DFT-PBE predicts that bismuth titanate (Bi4Ti3O12) in C2/m, no. 12 (+1.6% equibiaxial strain in (001), other strain components zero) has a directionally averaged hole effective mass (harmonic mean) of 1.750 m_0, a ΔE vs. the undeformed cell of 3.704 meV/atom and a direction-averaged in-plane stress σip (positive for tension) of 3.000 GPa.
vdW-DF2 predicts that Li4SiGeO6 in Cm (-1.2% uniaxial strain along [001]) has a mean atomic volume of 11.0 Å³/atom.
PBE+D3(BJ) gives Nb2S3Te in P3m1, no. 156 an enthalpy of formation of -0.97 eV per atom.
PET-OMat-S (machine-learned potential) gives ScInN2 in P4/mmm (+1.2% uniaxial strain along [110]) a ΔE vs. the undeformed cell of 1.297 meV/atom and a uniaxial stress σ (positive in tension) of 2.739 GPa.
revPBE predicts that zinc(II) selenide (ZnSe) in P3m1, no. 156 has an electron band mass of 0.11 m_0. Measurements on ZnSe (F-43m) find an electron mass of 0.1451 m_e (polaron mass, cyclotron resonance).
DFT-PBEsol gives Mg4ZnCdO6 in Pm, no. 6 (-0.5% biaxial strain parallel to (001)) (remark: doubtful) a directionally averaged hole effective mass (harmonic mean) of 1.551 m_0.
PET-MAD-S 1.6 (machine-learned potential) predicts that GaInPSb in R3m, no. 160 (uniaxial [0001] strain of -0.8%) has a mean atomic volume of 27.0 Å³/atom.
rev-vdW-DF2 gives MgGeO2 in P4mm, no. 99 (at 1.5 GPa) an electron band mass of 0.75 m_0.
DFT (r2SCAN) gives cubic lanthanum(III) oxide (+1.6% biaxial strain parallel to (111)) (remark: without LO-TO splitting) a highest phonon wavenumber at q = 0 (without LO–TO splitting) of 509 1/cm. Measurements on unstrained La2O3 (P-3m1) find a highest zone-centre phonon of 408 cm⁻¹ (single crystal, Raman spectroscopy).
DFT-PBEsol gives Sr2CuAsO6 in Fm-3m (on the lattice of Sr2CuSbO6) a mean density of states in a window of roughly ±0.2 eV centred on EF of 0.753 states/eV per atom.
PBE+D3(BJ) predicts that 2H-tungsten diselenide (-1.2% biaxial strain parallel to (0001)) has a unit-cell edge length a of 3.240 Å, a c of 12.85 Å, a crystal density of 9.719 g/cm^3, a nearest-neighbor distance averaged over all atoms of 2.527 Å, a shortest bond length from W to its first coordination sphere of 2.527 Å and a maximum distance from W to its first-shell neighbors of 2.527 Å. Experimentally, unstrained WSe2 (2H, P63/mmc) has a density of 9.4 g/cm³. Experimentally, unstrained WSe2 (P63/mmc) has a = 3.289, c = 12.988 Å.
rev-vdW-DF2 predicts that TaWTe4 in P-6m2, no. 187 (-3% biaxial strain parallel to (0001)) (remark: doubtful) has a ΔE vs. the undeformed cell of 23.10 meV/atom.
rigid-ion Morse (force field) gives ScAlSi2O7 in C2, no. 5 a mean atomic volume of 10.7 Å³/atom.
DFT-PBEsol gives Ti2CN in P4/mmm (+3% biaxial strain in the (001) plane) a mean atomic volume of 10.0 Å³/atom.
DFT-PBE gives LaNiAl in P-62m, no. 189 a mean atomic volume of 20.3 Å³/atom.
hybrid DFT (HSE06) gives V2SSe3 in P3m1, no. 156 a calculated electronic band gap of 0.00 eV.
DFT (r2SCAN) gives In2GaP3 in I-4m2 (-1% biaxial strain in the (001) plane) a ΔE vs. the undeformed cell of 1.671 meV/atom and a direction-averaged in-plane stress σip (positive for tension) of -1.107 GPa.
SevenNet-l3i5 (machine-learned potential) predicts that NbMnCo3Cu3 in P-4m2, no. 115 has an enthalpy of formation of 0.04 eV per atom.
r²SCAN+D3(BJ) predicts that TiSSe in P2/m has a mean atomic volume of 20.5 Å³/atom.
hybrid DFT (HSE06) predicts that SnSi2Ge3 in Imm2, no. 44 (uniaxial [010] strain of -2%) has a calculated electronic band gap of 0.84 eV.
PET-OMAD-S (machine-learned potential) gives hafnium monocarbide (HfC) in Fm-3m, no. 225 (in the unit cell of NbC) a shear modulus (VRH average) of 208.7 GPa, a polycrystalline Young's modulus (Hill) of 528.7 GPa, a c11 of 819.4 GPa, a c12 of 157.5 GPa, a c44 of 151.9 GPa and a Poisson's ratio from the Hill-averaged bulk and shear moduli of 0.267. When unstrained HfC (B1 NaCl, Fm-3m) is measured, the C11 is 500 GPa (298 K), the C12 is 114 GPa (298 K) and the C44 is 180 GPa (298 K). When unstrained HfC (Fm-3m) is measured, the shear modulus is 193 GPa (polycrystal, 298 K, C/Hf 0.967, adjusted to zero porosity) and the Poisson's ratio is 0.18 (298 K). When unstrained HfC (rock salt, Fm-3m) is measured, the Young's modulus is 424 GPa.
rVV10 predicts that calcite-type ferrous carbonate (alternating spin-up and spin-down (0001) planes) has a net magnetization of 0.00 μB/atom.
PBE+D3(BJ) gives CuS2 in Pa-3 (started as Pbca) a crystal density of 4.511 g/cm^3, a nearest-neighbor distance averaged over all atoms of 2.157 Å, a unit-cell edge length a of 5.728 Å and a shortest Cu nearest-neighbor distance of 2.425 Å. Experimentally, it has a density of 4.24 g/cm³ (pyrite type) and a = 5.79 Å (pyrite, synthesized under high pressure).
DFT-PBE gives KInS2 in R-3m (+1.5% biaxial strain in the (0001) plane, other dimensions held) a directionally averaged hole effective mass (harmonic mean) of 0.707 m_0.
DFT-PBE predicts that TaTi2NbSi8 in Amm2, no. 38 has an enthalpy of formation of -0.44 eV per atom.
DFT-PBEsol gives Y3Si2Br in P-3m1, no. 164 a mean atomic volume of 24.7 Å³/atom.
PET-OMat-S (machine-learned potential) gives Au3Cu3Sn2 in P-6m2, no. 187 a frequency of the lowest Γ-point optical mode (negative values denote imaginary frequencies) of 13.83 1/cm.
DFT (LDA) gives PtZnSb2 in P-3m1, no. 164 a mean atomic volume of 20.8 Å³/atom.
r²SCAN+rVV10 gives W2SSeTe2 in P3m1, no. 156 (at 2 GPa) a mean atomic volume of 21.4 Å³/atom.
HSE06@PBE gives Y6MoO12 in R-3, no. 148 a calculated electronic band gap of 4.16 eV.
DFT-PBE gives a sheet of VReSe2S2 (+0.5% uniaxial strain in its plane, at right angles to a shortest lattice vector) a unit-cell edge length a of 3.195 Å, a lattice constant b of 5.577 Å, a nearest-neighbor distance averaged over all atoms of 2.401 Å, a vertical height h between the lowest and highest atoms of 3.371 Å, a shortest bond length from S to its first coordination sphere of 2.345 Å and a maximum distance from S to its first-shell neighbors of 2.381 Å.
DFT (r2SCAN) gives LaYTi2O6 in P4/mmm (on the lattice of LaYSc2O6) a mean density of states in a window of roughly ±0.2 eV centred on EF of 0.482 states/eV per atom.